{"formula": "Cr3NiSb4", "sg": "P-3m1, trigonal", "xc": "GGA-PBEsol", "magnetic moment per atom [Bohr magnetons per atom]": 1.03}
{"formula": "orthorhombic GeS", "case": "freestanding sheet, 3 ML", "xc": "HSE06@PBE", "theoretical Eg (direct) [eV]": 1.994, "lab value": "bulk GeS (Pnma): smallest direct gap 1.6 eV (single crystal, room-temperature absorption)"}
{"formula": "ordered Cd0.5Zn0.25Hg0.25S0.25Se0.75", "sg": "Pm, monoclinic", "xc": "GGA-PBE", "ΔH_mix relative to Cd2Hg2SSe3 (Pm) and Cd2Zn2SSe3 (Pm) [meV atom⁻¹]": -2.769}
{"formula": "Re2C", "sg": "P63/mmc, hexagonal", "xc": "PET-MAD-S 1.6 (machine-learned potential)", "formation energy per atom [eV per atom]": -0.12}
{"formula": "zinc blende ZnS", "sg": "F-43m, cubic", "case": "(110) slab, 5.7 Å thick film", "xc": "DFT-LDA", "remark": "doubtful: it includes the strain energy of another functional's geometry", "γ_surf [J m-2]": 0.80}
{"formula": "sudburyite (PdSb)", "sg": "P63/mmc", "xc": "PET-OMat-S (machine-learned potential)", "average volume per atom [Å3/atom]": 21.1, "lab value": "volume 20.10 Å³/atom (diffraction)"}
{"formula": "TiCrS4", "sg": "P2/m, monoclinic", "xc": "rev-vdW-DF2", "electronic DOS in a window of about ±0.2 eV centered on the Fermi energy [states/eV per atom]": 0.392, "spin polarization near EF [%]": 68.68, "maximum local spin moment [μ_B]": 2.202}
{"formula": "IrPt4", "sg": "I4/m, tetragonal", "xc": "MACE-MPA-0 (machine-learned potential)", "shear modulus (VRH average) [GPa]": 76.70, "E_VRH [GPa]": 210.3, "elastic tensor component C11 [GPa]": 359.1, "elastic tensor component C12 [GPa]": 217.9, "elastic tensor component C13 [GPa]": 234.2, "elastic tensor component C33 [GPa]": 349.8}